Calculated properties

LDA (VWN) gives MnAl [Pm-3m] (+2.4% biaxial strain in the (001) plane, other dimensions held) a theoretical bandgap energy of 0.0 eV.
rVV10 predicts that OsO2F4 [P61] (+1.5% biaxial strain in the (0001) plane, other dimensions held) has a theoretical bandgap energy of 2.0 eV.
r2SCAN+rVV10 predicts that Mn₃Si [Pm3̄m] (fixed Mn₃Ge cell) has a theoretical bandgap energy of 0.0 eV. As measured, unstrained Mn3Si (Fm-3m) has a band gap of 0 eV (a metal, no gap).
hybrid DFT (HSE06) predicts that Ba₂UMnS₆ [Fm3̄m] (under uniaxial strain of +0.5% in the [110] direction) has a theoretical bandgap energy of 1.3 eV.
hybrid DFT (HSE06) gives Sn2ZnSSe2 [Cmc21] a theoretical bandgap energy of 1.8 eV.
hybrid DFT (HSE06) gives InAlSe₂ [I4̄2d] (under 0.5 GPa pressure) a theoretical bandgap energy of 1.9 eV.
SG4 predicts that Al₅GaPAs₂Sb₃ [Cm] has a theoretical bandgap energy of 0.6 eV.
hybrid DFT (HSE06) predicts that K₂HgSiTe₄ [I4̄2m] (under uniaxial strain of +1.5% in the [001] direction) has a theoretical bandgap energy of 1.6 eV.
DD-RSH-CAM predicts that K₂ZrBr₅Cl [I4mm] has a theoretical bandgap energy of 5.4 eV.
DFT (PBEsol) predicts that CoMn₇B₄ [Amm2] (remark: doubtful) has a theoretical bandgap energy of 0.0 eV.
DFT (PBEsol) predicts that Ba₃RhC₃N₃ [P6₃/m] (under uniaxial strain of +0.8% in the [112̄0] direction) has a theoretical bandgap energy of 0.5 eV.
WC predicts that Ba₂TlPCl₂ [P6̄m2] has a theoretical bandgap energy of 0.6 eV.
DFT (PBEsol) gives SrLi₂Ag [Cmcm] a theoretical bandgap energy of 0.0 eV.
OFR2 predicts that HfZr₂Rh₃ [Immm] has a theoretical bandgap energy of 0.0 eV.
DD-r2SCANH gives Xe [P6₃/mmc] (under 2 GPa pressure) a theoretical bandgap energy of 9.4 eV. In experiments on Xe (solid), the band gap is 9.3 eV (solid, at zero pressure).
MGGAC predicts that Ca₂ScRuO₆ [C2/m] (fixed Sr₂ScRuO₆ cell) has a theoretical bandgap energy of 1.0 eV.